ScZrN₂ (#123) / r2SCAN / mass density: 5.83 g/cc / ΔE vs. competing phases: -7 meV atom⁻¹ / cohesive energy (E_coh): 6.93 eV atom⁻¹ / electronic DOS g(EF): 0.21 per eV per atom
Mo₄Zn₃Al₈Si (#123) / r2SCAN / calculated E_gap: 0.0 eV
Y4N2Te3 (Pnnm) / r2SCAN / mass density: 5.44 g/cc / ΔE vs. competing phases: 80 meV atom⁻¹ / cohesive energy (E_coh): 5.39 eV atom⁻¹
Ti2RuPd2 (I4/mmm) / r2SCAN / mass density: 9.12 g/cc / ΔE vs. competing phases: 31 meV atom⁻¹ / cohesive energy (E_coh): 5.46 eV atom⁻¹ / electronic DOS g(EF): 0.42 per eV per atom
Y₁₅AuTi₁₅MoO₅₆ (#166) / r2SCAN / ΔEf: -3.5 eV atom⁻¹
InSnI₄ (#6) / r2SCAN / ΔEf: -0.5 eV atom⁻¹
Cu₂WO₄ (#36) / r2SCAN / mean atomic volume: 13 Å3/atom [lab value: Cu2WO4 (P1): volume = 12.58 Å³/atom (diffraction)]
Zr₂NbSi₂ (#127) / r2SCAN / mass density: 6.20 g/cc / cohesive energy (E_coh): 6.34 eV atom⁻¹ / electronic DOS g(EF): 0.362 per eV per atom
GeSiS₃ (#1) / r2SCAN / ΔEf: -0.5 eV atom⁻¹
Lu₂O₂S (#164), Li interstitial / the study of a defect (r2SCAN, against HSE06's band edges) / defect formation energy E_f (EF at midgap, most favorable chemical potentials): 0.46 eV / lithium interstitial defect formation energy relative to the pure element, with the Fermi level at midgap: 0.40 eV
Sc₂W₅O₂ (#139) / r2SCAN+rVV10 / B0: 260 GPa
K₃Cr₂V₂F₁₃ (001) surface (#139) / r2SCAN / E_vac − EF: 7.6 eV